According to PET-OMat-S (machine-learned potential), ordered Ga0.5Al0.5Sb (space group R3m) has a Hill shear modulus of 29.05 GPa, an isotropic Young's modulus in the Voigt–Reuss–Hill (VRH) scheme of 72.51 GPa, a C11 of 91.70 GPa, a C12 of 28.60 GPa, a C13 of 23.31 GPa and a C33 of 97.65 GPa.

According to DFT (PBE), CdZnTe2 (space group R3m) has a Hill shear modulus of 16.77 GPa, an isotropic Young's modulus in the Voigt–Reuss–Hill (VRH) scheme of 43.89 GPa, a C11 of 62.65 GPa, a C12 of 26.05 GPa and a C13 of 23.76 GPa.

At the r2SCAN meta-GGA level, Mg3Sb2 (space group P-3m1) (using the Mg3Bi2 cell parameters) shows a Hill shear modulus of 9.61 GPa, an isotropic Young's modulus in the Voigt–Reuss–Hill (VRH) scheme of 26.40 GPa, a C11 of 66.84 GPa, a C12 of 29.92 GPa and a C13 of 12.87 GPa. When unstrained Mg3Sb2 (P-3m1) is measured, the shear modulus is 15.7 GPa (resonant ultrasound spectroscopy) and the Young's modulus is 41 GPa (approximate value).

At the PET-OMat-S (machine-learned potential) level, Ti2AgIn (space group P4mm) (remark: doubtful: the cell is unstable against strain in DFT) shows a Hill shear modulus of 30.44 GPa, an isotropic Young's modulus in the Voigt–Reuss–Hill (VRH) scheme of 82.54 GPa, a C11 of 112.5 GPa, a C12 of 103.5 GPa, a C13 of 75.58 GPa and a C33 of 126.6 GPa.